Computed values

We ran the RPA on the spins' coupling (on r2SCAN+U's orbitals) on SrMnSeO6 (space group P312) and found that its RPA energy difference ΔE = E(AFM) − E(FM) is -9 meV per magnetic atom. We ran DFT (r2SCAN) on the (510) Pd₃Ni₇ surface (space group C2/m, No. 12) and found that its surface energy is 1.73 J/m2. We ran r2SCAN+rVV10 on Bi₂SiO₅ (space group Cmc2₁, No. 36) and found that its theoretical Eg is 3.24 eV. We ran r2SCAN+rVV10 on antifluorite Li₂Te (space group Fm3̄m, No. 225) and found that its D_calc is 3.45 g/cm3, its formation energy ΔEcp relative to the most competing phases is -243 meV atom⁻¹ and its crystal binding energy relative to isolated atoms is 3.09 eV atom⁻¹. Measurements on it find a density of 3.39 g/cm³ (fluorite, X-ray) and a cohesive energy of 2.97 eV per atom (heats of formation). When the (111) surface of Sc2Pd (space group Fd-3m) is calculated with DFT (r2SCAN), the surface energy is 1.37 J/m2. When LiC₃O₃N₃H₃Cl (space group R3m, No. 160) is calculated with hybrid DFT (HSE06), the theoretical Eg is 6.41 eV. When Mg₇Ca₆H₂₆ (space group C2/m, No. 12) is calculated with the RPA on formation and cohesion (on r2SCAN's orbitals), the E_coh (RPA) is 2.45 eV atom⁻¹ and the formation energy in the random phase approximation is -0.42 eV atom⁻¹. When the (100) Sn₂MgO₅ surface (space group Cmcm, No. 63) is calculated with DFT (r2SCAN), the surface energy is 0.98 J/m2. When Ag2Cu2O3 (space group I41/amd) is calculated with DFT (r2SCAN), the formation energy from the elements is -0.51 eV atom⁻¹. We ran DFT (r2SCAN) on ThCr2Si2-type Cu₂BaS₂ and found that its modulus of rigidity is 32 GPa and its elastic modulus is 84 GPa. We ran DFT (r2SCAN) on Ga₂CuAsS₂ (space group I4̄m2, No. 119) and found that its modulus of rigidity is 41 GPa and its elastic modulus is 105 GPa. When Ga₆Fe₆Dy (space group Immm, No. 71) is calculated with DFT (r2SCAN), the formation energy from the elements is -0.28 eV atom⁻¹. We ran DFT (r2SCAN) on the (0001) Fe₃Ta₄ surface (space group P6/mmm, No. 191) and found that its surface energy is 2.97 J/m2. When Co2Si (space group Pnma) is calculated with OFR2, the formation energy from the elements is -0.42 eV atom⁻¹. In the lab, it shows a formation enthalpy of -115.9 kJ/mol, or -0.4004 eV/atom (298 K). We ran DFT (r2SCAN) on defect chalcopyrite ZnGa2Se4 (space group I-4) and found that its bulk elastic modulus is 44 GPa. As measured, ZnGa2Se4 (defect stannite, I-42m) has a bulk modulus of 47 GPa (powder, 300 K, high-pressure X-ray diffraction). When MoZnN₂ (space group P6₃mc, No. 186) is calculated with r2SCANh, the theoretical Eg is 0.56 eV. When PtSnSi (space group P4/nmm) is calculated with r2SCAN+rVV10, the D_calc is 9.89 g/cm3, the formation energy ΔEcp relative to the most competing phases is 76 meV atom⁻¹, the crystal binding energy relative to isolated atoms is 5.18 eV atom⁻¹ and the N(EF) is 0.30 per eV per atom. When V₅Se₂S₆ (space group C2/m, No. 12) is calculated with DFT (r2SCAN), the V/N is 18.3 Å^3/atom. We ran DFT (r2SCAN) on the (112̄1) Ni₂Co₃Y surface (space group P6/mmm, No. 191) and found that its surface energy is 2.02 J/m2. We ran r2SCAN with spin-orbit coupling on BiTa2O6F (space group Imma) and found that its r²SCAN spin-splitting energy ΔE at the VBM is 0.000 meV, its linear-in-k spin-splitting parameter of the valence band edge from r²SCAN is 0.00 eV Å, its Rashba character of the spin texture around the valence band maximum in r²SCAN is 0.00 %, its r2SCAN spin splitting at the conduction band minimum is 0.000 meV and its r²SCAN linear spin-splitting constant α_CBM is 0.00 eV Å. When Sn₄Pd₃La₄ (space group R3, No. 146) is calculated with DFT (r2SCAN), the magnetization M is 0.00 μ_B/atom. When the (001) perovskite InLaO₃ surface is calculated with DFT (r2SCAN), the surface energy is 1.23 J/m2. We ran AFQMC on cohesion (with the RPA's size correction) on S (space group R-3) and found that its auxiliary-field QMC cohesive energy E_coh is 2.996 eV atom⁻¹ and its fraction of the cohesive energy due to electron correlation is 67 %. Measurements on S (Fddd) find a cohesive energy of 66.1 kcal/mol (0 K). We ran r2SCAN+rVV10 on Al₂MgTe₂S₂ (space group R3̄m, No. 166) and found that its bulk elastic modulus is 32 GPa.